Computed values

- Co3Cu3Sn2 [R3m, No. 160]: PBE cell volume per atom 14 Å³ per atom
- β-caesium chloride: PBE+D3 (remark: doubtful) cell volume per atom 40 Å³ per atom; vs experiment: volume = 43.24 Å³/atom (diffraction)
- ordered In0.5Ga0.5P [P3m1, No. 156]: LDA cell volume per atom 22 Å³ per atom
- MgGeZn2O4 [Cm]: MACE-MPA-0 (machine-learned potential) cell volume per atom 13 Å³ per atom
- TaNbSe3 [P21/m, No. 11], pressure: 6 GPa: PET-MAD-S 1.6 (machine-learned potential) cell volume per atom 19 Å³ per atom
- InAlGa2N3P [Pm, No. 6], -2% isotropic strain within the (001) plane: PBE cell volume per atom 14 Å³ per atom
- B11 ZrAg [P4/nmm, No. 129], -1.5% isotropic strain within the (100) plane: PBEsol cell volume per atom 19 Å³ per atom; vs experiment: unstrained ZrAg (P4/nmm): volume = 19.85 Å³/atom (diffraction)
- ScAuGe [F-43m, No. 216]: PET-MAD-S 1.6 (machine-learned potential) cell volume per atom 20 Å³ per atom; vs experiment: ScAuGe (P63mc): volume = 18.34 Å³/atom (diffraction)
- Sc2GaAl3N6 [P-1, No. 2]: PET-OMAD-S (machine-learned potential) cell volume per atom 10 Å³ per atom
- rutile TiO2 [P42/mnm]: WC cell volume per atom 10 Å³ per atom; vs experiment: volume = 10.39 Å³/atom (diffraction)
- In2Ga2PSbAs2 [C2, No. 5]: PBE cell volume per atom 27 Å³ per atom
- ordered In0.5Ga0.5Te [I4/mcm, No. 140]: PET-MAD-S 1.6 (machine-learned potential) cell volume per atom 31 Å³ per atom
- EuIr4P4 [P42/nmc, No. 137]: PBE+U cell volume per atom 16 Å³ per atom
- CdI2-type tin(IV) selenide, -0.75% uniaxial strain parallel to [0001]: MACE-MPA-0+D3(BJ) (machine-learned potential) cell volume per atom 26 Å³ per atom; vs experiment: unstrained SnSe2 (P-3m1): volume = 25.74 Å³/atom (diffraction)
- DyFeCo4 [P-6m2, No. 187], +1% isotropic strain within the (0001) plane: SevenNet-l3i5 (machine-learned potential) cell volume per atom 14 Å³ per atom
- GdTl9Se2Te4 [I4/m, No. 87]: PBE+U cell volume per atom 34 Å³ per atom
- ordered IrGe0.4Si0.6 [P4/mmm, No. 123]: SevenNet-0 (machine-learned potential) cell volume per atom 15 Å³ per atom
- Rh2NiCu2Al5 [C2/m, No. 12]: RPBE cell volume per atom 14 Å³ per atom
- Cr2O3S3 [Cmm2, No. 35]: PBE+D3(BJ) cell volume per atom 25 Å³ per atom
- TiMoCu2 [P4mm, No. 99]: PBEsol cell volume per atom 14 Å³ per atom
- AuAlZr2O6 [Pmm2, No. 25], pressure: 5 GPa: MACE-MPA-0 (machine-learned potential) cell volume per atom 13 Å³ per atom
- Zr3Ti3C2N4 [Cm, No. 8]: r²SCAN cell volume per atom 11 Å³ per atom
- dimolybdenum nitride [P-3m1, No. 164]: PET-MAD-S 1.6 (machine-learned potential) cell volume per atom 12 Å³ per atom; vs experiment: Mo2N (I41/amd): volume = 11.76 Å³/atom (diffraction)
- GeSi2O6 [C2, No. 5], +2.4% uniaxial strain parallel to [001]: PBEsol cell volume per atom 13 Å³ per atom
- In2GaS3 [Immm, No. 71], -1.5% isotropic strain within the (001) plane: PET-OMat-S (machine-learned potential) cell volume per atom 22 Å³ per atom
- Te2MoO9 [P-3m1, No. 164], pressure: 15 GPa: PET-OMAD-S (machine-learned potential) cell volume per atom 13 Å³ per atom
- ZrWMo4N6 [P3m1, No. 156]: PBEsol cell volume per atom 10 Å³ per atom
- Cs3LuCl3Br3 [R3m], at 1 GPa: PBEsol cell volume per atom 38 Å³ per atom
- Cs2SeBr3I3 [R3m, No. 160]: PBE cell volume per atom 43 Å³ per atom
- HgCdSeTe [P3m1, No. 156]: MACE-MPA-0 (machine-learned potential) cell volume per atom 34 Å³ per atom
- ordered Ge0.4375Si0.5625 [P3m1, No. 156]: PBE cell volume per atom 22 Å³ per atom
- Sr-åkermanite (Sr2MgSi2O7) [P-421m]: SevenNet-0 (machine-learned potential) cell volume per atom 14 Å³ per atom; vs experiment: volume = 13.81 Å³/atom (293 K, diffraction)